Simulation summary

GFN1-xTB (tight binding) gives SiC (Imm2) (at 15 GPa) (remark: without LO-TO splitting) a maximum zone-center phonon frequency (no LO-TO splitting) of 899 cm⁻¹. Experiment gives SiC (3C (zinc blende), F-43m) at ambient pressure a highest zone-centre phonon of 797.5 cm⁻¹ (292 K, FTIR reflectance).
PET-MAD-S 1.6 (machine-learned potential) gives C6GeSi3 (Cm) (biaxial ε∥ = -0.75%, (100) plane) (remark: without LO-TO splitting) a maximum zone-center phonon frequency (no LO-TO splitting) of 991 cm⁻¹.
EAM (force field) gives Mo3Al (Cmcm) (remark: without LO-TO splitting) a maximum zone-center phonon frequency (no LO-TO splitting) of 301 cm⁻¹.
DFT (r2SCAN) predicts that Ca2STe (R3m) (remark: without LO-TO splitting) has a maximum zone-center phonon frequency (no LO-TO splitting) of 257 cm⁻¹.
DFT (r2SCAN) predicts that HgS3TeZn3 (P3m1) (remark: without LO-TO splitting) has a maximum zone-center phonon frequency (no LO-TO splitting) of 329 cm⁻¹.
DFT-PBEsol gives Au3Hg2In3Te8 (gold mercury indium telluride) (P-4) (remark: without LO-TO splitting) a maximum zone-center phonon frequency (no LO-TO splitting) of 164 cm⁻¹.
DFT-PBEsol gives AuCuF6 (gold copper fluoride) (R-3) (applied [0001]–[11-20] shear of +1.5%) (remark: without LO-TO splitting) a maximum zone-center phonon frequency (no LO-TO splitting) of 550 cm⁻¹.
DFT-PBEsol gives TaNb2Mo2Rh intermetallic (I4mm) (under 4 GPa) (remark: without LO-TO splitting) a maximum zone-center phonon frequency (no LO-TO splitting) of 264 cm⁻¹.
r2SCAN+D3(BJ) predicts that SnF4 (I-43m) (remark: without LO-TO splitting) has a maximum zone-center phonon frequency (no LO-TO splitting) of 603 cm⁻¹.
AM05 predicts that LiCo2Si (lithium cobalt silicide) (Fm-3m) (at the lattice parameters of MnCo2Si) (remark: without LO-TO splitting) has a maximum zone-center phonon frequency (no LO-TO splitting) of 505 cm⁻¹.
DFT (r2SCAN) predicts that Sc2ZnIn intermetallic (P4/mmm) (applied [100]–[001] shear of +4.5%) (remark: without LO-TO splitting) has a maximum zone-center phonon frequency (no LO-TO splitting) of 230 cm⁻¹.
SevenNet-l3i5 (machine-learned potential) predicts that ZrRh2Cu (Fm-3m) (remark: without LO-TO splitting) has a maximum zone-center phonon frequency (no LO-TO splitting) of 170 cm⁻¹.
PET-MAD-S 1.6 (machine-learned potential) gives Hg4ZnS5 (mercury zinc sulfide) (R3m) (remark: without LO-TO splitting) a maximum zone-center phonon frequency (no LO-TO splitting) of 317 cm⁻¹.
DFT (r2SCAN) predicts that Ba2CuIn (Fm-3m) (remark: without LO-TO splitting) has a maximum zone-center phonon frequency (no LO-TO splitting) of 94 cm⁻¹.
DFT (r2SCAN) gives Y2N (yttrium nitride) (R-3m) (remark: without LO-TO splitting) a maximum zone-center phonon frequency (no LO-TO splitting) of 379 cm⁻¹.
DFT (r2SCAN) predicts that CdGeO3 ilmenite (remark: without LO-TO splitting) has a maximum zone-center phonon frequency (no LO-TO splitting) of 704 cm⁻¹.